Simulation summary

Within r²SCAN, the (010) surface of Sc2GaAlN4 (C2/m) (6.1 Å film) is found to have a calculated band-gap energy of 1.8 eV.
Within SG4, a Pd7In(100) slab (I4/mmm) (3.9 Å thin film) (remark: doubtful: it includes the strain energy of another functional's geometry) is found to have a surface energy γ of 1.8 J/m².
Within r2SCAN+D3(BJ), Hf2ZrNbS8 (Pm) is found to have a DOS within ~0.4 eV of EF of 0.308 states/eV per atom.
Zr_{Nb} (site 2 of 5) in TiNb5Al2C4 (P3m1) (1-in-20 replacement) was studied in AM05, where its DOS within ~0.4 eV of EF equals 0.335 states/eV per atom.
Pb substituting for Mg (15-fold site) in CaMg6Zn6 (P6/mmm) (1 in 18) was studied in AM05, where its DOS within ~0.4 eV of EF equals 0.334 states/eV per atom.
a FeSbSe(010) slab (P2_1/c) (6.0 Å thin film) was studied in r2SCAN+rVV10, where its surface energy γ equals 1.2 J/m².
Within r2SCAN+D3(BJ), CaMnReO8 (Cm) is found to have a crystallographic density Dx of 4.140 g/cm³, an average distance from each atom to its closest neighbor of 1.715 Å, an average distance from Mn to its 4 nearest neighbors of 1.592 Å and an average distance from Re to its 4 nearest neighbors of 1.726 Å.
an Au5CuSn6(10-10) slab (P-31m) (6.4 Å thin film) was studied in LDA, where its DOS within ~0.2 eV of EF equals 0.611 states/eV per atom.
Within GGA-PBEsol, the (101) surface of YCoSb2 (P4/nmm) (7.8 Å film) is found to have a work function Φ of 4.3 eV.
a ZrIrP(100) slab (Pnma) (13.0 Å thin film) was studied in r²SCAN, where its surface energy γ equals 2.5 J/m².
Cu2FeSnS4 (I-42m) was studied in GGA-PBEsol (remark: not the ground state; doubtful: the moment doesn't fit the electron count, so bands are partly filled on this k-mesh), where its DOS within ~0.4 eV of EF equals 0.400 states/eV per atom, its spin polarization near the Fermi level equals -40.61 % and its largest local magnetic moment (spin contribution) equals 2.907 μ_B.
Within MS-B86bl, Mn_{Co} (site 1 of 2) in Co3NiSi8 (P4/mmm) (1-in-12 replacement) (remark: doubtful: it includes the strain energy of another functional's geometry) is found to have a substitution energy of 1.6 eV.
a Ni4Zn(110) slab (I4/m) (7.8 Å thin film) was studied in HSE (remark: doubtful: it includes the strain energy of another functional's geometry), where its surface energy γ equals 1.8 J/m².
Within LDA, L12 CrPt3 (Pm-3m) is found to have a magnetic moment of 0.7 μB per atom. As measured, it has a net moment of 0.63 μB/atom (from the magnetisation, on an annealed alloy).
a Pt3Ni(110) slab (Pmmm) (6.6 Å thin film) was studied in EV93, where its DOS within ~0.2 eV of EF equals 1.642 states/eV per atom, its spin polarization near the Fermi level equals -54.41 % and its largest local magnetic moment (spin contribution) equals 0.979 μ_B.
Within LDA, a two-dimensional structure of MoSeTe (P6_3mc) (layer number N = 1) (remark: doubtful) is found to have a CBM effective mass of 0.64 m_e.